Computed values

HSE06 run on MgCdAsCl(112̄0) surface (space group P3m1), film 4.4 angstroms in thickness finished: calculated band gap = 2.14 eV
PBEsol run on KNa3Te2O6 (space group P-3) finished: calculated band gap = 3.53 eV
LDA run on CdGa₄As₄S(112̄0) surface (space group R3m), film 4.0 angstroms in thickness finished: calculated band gap = 1.74 eV
HSE06 run on SnO₂, (100) slab, with a thickness of about 12 Å finished: calculated band gap = 2.94 eV
WC run on zinc blende Si₀.₅Ge₀.₅ finished: calculated band gap = 0.50 eV [expt.: Si0.5Ge0.5 (alloy, amorphous): optical gap = 1.45 eV (film, hydrogenated a-Si,Ge:H, about 50 at.% Ge, glow discharge, Tauc plot)]
PBE run on hexagonal diamond Si (space group P6₃/mmc) finished: calculated band gap = 0.46 eV [expt.: band gap = 1.2 eV (4-layer polytype, optical transmission)]
r2SCAN run on ordered Ba₀.₅Sr₀.₅O, (112̄0) slab, ~8 Å thick ({110} of the parent cubic lattice), outermost Ba replaced by Mg finished: calculated band gap = 2.14 eV
HSE06 run on TaVNb₂O₁₀ (space group Pm) finished: calculated band gap = 2.73 eV
HSE06 run on B₄P₃N, two-dimensional (2D) nanosheet finished: calculated band gap = 2.16 eV
HSE06 run on NbP (space group I41md), (110) surface, 4.7 Å film finished: calculated band gap = 0.00 eV [expt.: bulk NbP (non-centrosymmetric tetragonal, I41md): band gap = 0 eV (metallic, no gap)]
HSE06 run on Sc₂AlN₃, (101̄0) slab, ~8 Å thick ({211} of the parent cubic lattice), outermost Sc replaced by Ga finished: calculated band gap = 0.91 eV
BLYP run on K2HgO2 (space group I4/mmm), (100) surface, 7.8 Å film finished: calculated band gap = 1.31 eV